gaseous MoCp(CO)3, name: tricarbonyl(cyclopentadienyl)molybdenum by B2GP-PLYP-D3(BJ)//ωB97X-D3(BJ) (remark: this method's mean absolute error is over its lab check's limit) -> AIE 7.34 eV
Au2PbP2 (space group Cmcm, #63), axes a < c < b by r²SCAN -> lattice constant a 3.283 Å, b-axis length 11.444 Å, length of lattice vector c 11.265 Å; vs experiment: a = 3.236, b = 11.371, c = 11.218 Å (diffraction, on the paper's own axes)
LiCaSi2 (space group Pnma, #62), relaxed using the r2SCAN functional, b the shortest axis and c the longest by HSE06 + Boltzmann transport with a constant mean free path (remark: not checked against measurements) -> orbital magnetoresistance with the field perpendicular to the current (three-axis average, field × mean free path = 100 T nm) 0.54 %, orbital magnetoresistance with the field perpendicular to the current (three-axis average, field × mean free path = 1000 T nm) 22 %, three-axis-averaged longitudinal orbital magnetoresistance at Bλ = 100 T·nm 0.17 %, three-axis-averaged longitudinal orbital magnetoresistance at Bλ = 1000 T·nm 5.0 %
dissociation of [ZnF2(H2O)4] into [ZnF2(OH)(H2O)]⁻, H⁺ and 2 H2O in water by PBE0-D3(BJ)/SMD//B3LYP-D4 with 12 explicit outer waters (remark: the same calculation in ωB97M-V/SMD missed its lab check; the method's mean absolute error on like measurements is 2.2 log units) -> acid dissociation constant (pKa) at 25 °C 6.7
zinc-blende BP (space group F-43m), Si on P's site by DD-RSH-CAM (remark: this charge state isn't settled) -> nearest-neighbour Si–B distance, charge state +1 1.98 Å, Si displacement from the ideal lattice site, charge state +1 0.04 Å
the reaction CH3CHCH* → CH2CHCH* + H* on Si/Ti-terminated C54-TiSi2(131) (axes a < b < c) by optB88-vdW//rev-vdW-DF2 (remark: not checked against measurements) -> reaction energy at infinite separation of the adsorbed species 0.08 eV
prereaction complex for MoOCl4(g) + HOSiH2OSiH2OH(g) → MoO(OSiH2OSiH2OH)Cl3(g) + HCl(g), singlet; path: proton relay through the neighboring OH; second reactant: a molecular model of a pair of neighbouring silanols; surface modeled: silica by PBE0-D3(BJ)//ωB97X-D3(BJ) (remark: not checked against measurements) -> enthalpy minus the summed enthalpies of the isolated reactants, all at 298 K -64.4 kJ mol⁻¹
amorphous HfO2 surface with an OH density of 6.7 nm⁻², reaction O-[C3H9Si]* + Hf(NEtMe)4 → O-Hf(NEtMe)3* + [C3H9Si]NEtMe (Hf(NEtMe)4 = tetrakis(ethylmethylamido)hafnium) at a full inhibitor layer of (dimethylamino)trimethylsilane (bound by SiMe3(NMe2) + H* → SiC3H9* + C2H7N; 2.5 per nm²), less one molecule per cell,, cell footprint 1.19 nm² by rev-vdW-DF2//r2SCAN+rVV10 (remark: not checked against measurements; crowded by its periodic images; one patch of a glass that a learned potential made; other bonds change too) -> surface reaction barrier starting from the adsorbed state 1.37 eV
GaAl7N8 (space group Cm), As on N's site, an ordered alloy, on the 2a site with 3 Al + 1 Ga neighbours at a mean 1.91 Å by HSE06 -> nearest-neighbour As–N distance, charge state +6 1.88 Å, As displacement from the ideal lattice site, charge state +6 1.49 Å, nearest-neighbour As–Al distance, charge state +1 2.26 Å, As displacement from the ideal lattice site, charge state +1 0.02 Å, nearest-neighbour As–Al distance, charge state 0 2.23 Å, As displacement from the ideal lattice site, charge state 0 0.04 Å
dissociation of adsorbed MoOBr into adsorbed MoBr and O on Mo(110) by harmonic transition-state theory on optB88-vdW//rev-vdW-DF2 (remark: the same calculation in rev-vdW-DF2 missed its lab check on barriers; further bonds break past the saddle) -> log10(k_f/s⁻¹) at 200 °C 8.6, log10(k_f/s⁻¹) at 300 °C 9.3, log10(k_f/s⁻¹) at 400 °C 9.8, log10 of the backward rate constant in site⁻¹ s⁻¹ at 300 °C and unit coverages 8.5
low-density amorphous InGaZnO4 (5.24 g/cm³), O atom (bonded to 2 In and 1 Ga; 3.76 Å from the defect) at an O vacancy holding one H (charge +1; as H on metal; the missing O was bonded to 2 Ga and 1 Zn; nearest metals Ga at 1.8 Å, Ga at 2.1 Å, Zn at 2.7 Å, In at 3.6 Å and In at 3.9 Å) by LAK on r2SCAN geometries (remark: such values missed their lab check; a learned potential made the glass) -> ¹⁷O quadrupolar coupling constant C_Q 5.23 MHz
Mg-doped Σ5 (210)[001] symmetric tilt grain boundary in fcc Ir, 1.21 solutes per nm² of boundary by PBEsol (remark: the same calculation in r2SCAN missed its lab check) -> impurity segregation energy at its preferred segregation site, relative to its preferred site in bulk iridium (negative if bound) -0.59 eV